formula, symmetry, case, functional, remark, result, experimental value
TaAgS3, "Cmcm, no. 63", "(110) facet, 13.2 Å thin film", r2SCAN meta-GGA, -, VBM depth below vacuum 5.8 eV, -
SbAsO4, -, freestanding sheet, DFT (PBEsol), doubtful, direction-averaged hole mass mh (harmonic mean) 0.592 m_0, -
BaCuO2, Cmcm, "(001) surface, 8.0 Å film", DFT (PBEsol), -, γ_surf 0.6 J m-2, -
scheelite-type VYO4, -, "(001) facet, 11.3 Å thin film", PET-MAD-S 1.6 (machine-learned potential), -, γ_surf 0.8 J m-2, -
Ba3K3Rb2, "Pmma, no. 51", -, PBE+D3, -, density of electronic states g(E) within roughly 0.4 eV on either side of the Fermi level 1.135 states/eV per atom, -
ordered Zr0.5Ti0.5Si, "Pmn21, no. 31", -, DFT (PBE), -, wavenumber of the lowest-lying optical phonon at the Brillouin zone centre (negative if imaginary) 155.8 cm^-1, -
HfPdSi, Pnma, -, DFT (PBEsol), -, average volume per atom 16 Å^3/atom, volume = 16.05 Å³/atom (diffraction)
TaSiC2, P63mc, "N substituting for C (next to 4 Ta), 1 in 24", DFT (PBEsol), doubtful: it includes the strain energy of another functional's geometry, substitution energy E_sub -2.0 eV, -
orthorhombic CoTe2, "Pnnm, no. 58", "(001) facet, 3.9 Å thin film", DFT (PBE), -, mean distance to the closest neighbouring atom 2.403 Å; vertical distance between the film's topmost and bottommost nuclei 2.223 Å; shortest interatomic contact 2.403 Å, -
ordered Cd0.25Mg0.25Zn0.5Se0.5Te0.5, "Cmm2, no. 35", "neutral antisite magnesium on the zinc sublattice, 32-atom supercell, elemental reference states", r2SCAN+rVV10, doubtful: it includes the strain energy of another functional's geometry, energy of formation -1.3 eV, -
ZrTiO4, -, "(100) film, about 10 Å thick, with Se for the outermost O", DFT (PBEsol), -, calculated electronic band gap 2.1 eV, -
GeS2, "Ibam, no. 72", "neutral antisite sulfur on the germanium sublattice, -2.4% biaxial strain in the (001) plane, 36-atom supercell", PBE0@PBE, -, calculated maximum gap around the Fermi energy 2.263 eV; calculated HOMO-LUMO gap 2.263 eV, "undoped GeS2 (amorphous, glass): optical gap = 3.2 eV (approximate)"
GeCrTe3, -, "chromium-site aluminum in a sheet, dopant: Al, 25%", DFT (PBEsol), -, z_max − z_min of the atomic positions 3.478 Å; average nearest-neighbor distance at the 6-coordinate dopant site 2.803 Å; ΔA_atom/A_atom 0.688 %, -
BaSrSbVO6, "Pm, no. 6", -, PET-OMat-S (machine-learned potential), doubtful: it relaxed to a cell whose proportions differ from the given one's by over 8%, incompressibility 62 GPa, -
Nb2C, "P-3m1, no. 164", -, DFT (PBEsol), -, density of electronic states g(E) within roughly 0.4 eV on either side of the Fermi level 0.502 states/eV per atom, -
sperrylite (PtAs2), -, -, r2SCAN meta-GGA, -, cell length a 6.008 Å, a = 5.93 Å (pyrite)
Ca4HfZr3S12, Pm, -, DFT (PBEsol), -, mean interatomic distance between zirconium and its 6 nearest neighbouring atoms 2.548 Å; mean interatomic distance between hafnium and its 6 nearest neighbouring atoms 2.531 Å, -
ZrO2, Pnma, -, DFT (PBEsol), -, calculated maximum gap around the Fermi energy 4.190 eV; calculated HOMO-LUMO gap 4.190 eV, ZrO2 (phase not stated): band gap = 5.6 eV
FeAsS, "P21/c, no. 14", "(001) facet, 5.3 Å thin film", DFT (PBEsol), doubtful, WF 5.0 eV, -
CrTi2N3, "Immm, no. 71", "(001) facet, 8.8 Å thin film", DFT (PBEsol), -, γ_surf 2.8 J m-2, -
wurtzite CdTe, "P63mc, no. 186", "(10-10) facet, 11.9 Å thin film", HSE06@PBE, -, VBM depth below vacuum 5.7 eV, CdTe (F-43m): ionisation energy = 5.72 eV
ordered Ge0.9Si0.1, "Cm, no. 8", "neutral germanium monovacancy (site 4 of 9), 30 atoms per supercell", optB88-vdW, doubtful, total spin magnetic moment of the cell 0.227 Bohr magnetons; maximum local spin moment 0.030 Bohr magnetons, -
GaAl2P2As, "P3m1, no. 156", "(11-20) facet, 3.9 Å thin film", r2SCAN meta-GGA, -, mean distance to the closest neighbouring atom 2.303 Å; vertical distance between the film's topmost and bottommost nuclei 2.550 Å; shortest interatomic contact 2.276 Å, -
Mg2AsI, "P3m1, no. 156", "(11-20) facet, 8.2 Å thin film", DFT (PBEsol), -, calculated electronic band gap 1.2 eV, -
Ni3Sn-type Mg0.75Cd0.25, -, "(10-11) facet, 7.4 Å thin film", CHGNet 0.3.0 (machine-learned potential), -, γ_surf 0.4 J m-2, -
LuKF4, "R-3m, no. 166", -, DFT (PBEsol), -, E_form -3.6 eV per atom, -
WTa, "Cmmm, no. 65", "(100) facet, 8.0 Å thin film", MACE-MPA-0 (machine-learned potential), -, γ_surf 3.2 J m-2, -
Al2NP, "R-3m, no. 166", "neutral nitrogen monovacancy, 28 atoms per supercell", DFT (PBEsol), -, density of electronic states g(E) within roughly 0.4 eV on either side of the Fermi level 0.321 states/eV per atom, -
GeI2, "R-3m, no. 166", "freestanding sheet, 2-layer slab", DFT-LDA, -, EA 3.9 eV, -
MnVN2, R-3m, -, SevenNet-l3i5 (machine-learned potential), -, wavenumber of the lowest-lying optical phonon at the Brillouin zone centre (negative if imaginary) -102.5 cm^-1, -
Ru2Mg3, "P4132, no. 213", -, PET-OMAD-S (machine-learned potential), -, E_form -0.1 eV per atom, -
W7Ti, "Cmmm, no. 65", "(010) facet, 11.2 Å thin film", r2SCAN meta-GGA, -, mean distance to the closest neighbouring atom 2.697 Å; vertical distance between the film's topmost and bottommost nuclei 9.145 Å; shortest interatomic contact 2.670 Å, -